Crystal, Symmetry, Theory, Bulk modulus B_0 [GPa], lab value
Hf3V3Al6C10, P-3m1, SevenNet-l3i5 (machine-learned potential), 199, -
ordered Ta₀.₅Nb₀.₅Al₃, "C2/m, No. 12", PET-OMat-S (machine-learned potential), 126, -
delafossite silver aluminate, "R3̄m, No. 166", DFT (LDA), 188, -
ZnAl₂S₂Se₂, "Cmm2, No. 35", SevenNet-0+D3(BJ) (machine-learned potential), 50, -
AgCuAl3, P3m1, PET-OMat-S (machine-learned potential), 88, -
Ta₂WCrN₂, "P4mm, No. 99", PET-OMat-S (machine-learned potential), 309, -
Hf2ZrTiSi4, Pm, PET-MAD-S 1.6 (machine-learned potential), 137, -
Pb₂Si₆C₇Ge, "P3m1, No. 156", MACE-MPA-0 (machine-learned potential), 114, -
monoclinic zirconia, "P2₁/c, No. 14", PET-OMat-S (machine-learned potential), 193, "bulk modulus 187 GPa (single crystal, average of single-crystal elastic constants from Brillouin scattering)"
Rb₂BaMgP₂O₈, "P3̄m1, No. 164", SevenNet-0+D3(BJ) (machine-learned potential), 75, -
cubic barium stannate, "Pm3̄m, No. 221", PET-OMAD-S (machine-learned potential), 146, "bulk modulus 178 GPa (cubic perovskite, powder, high-pressure x-ray diffraction)"
ordered Sn₀.₅Ge₀.₅Te, "Pm, No. 6", DFT (LDA), 39, -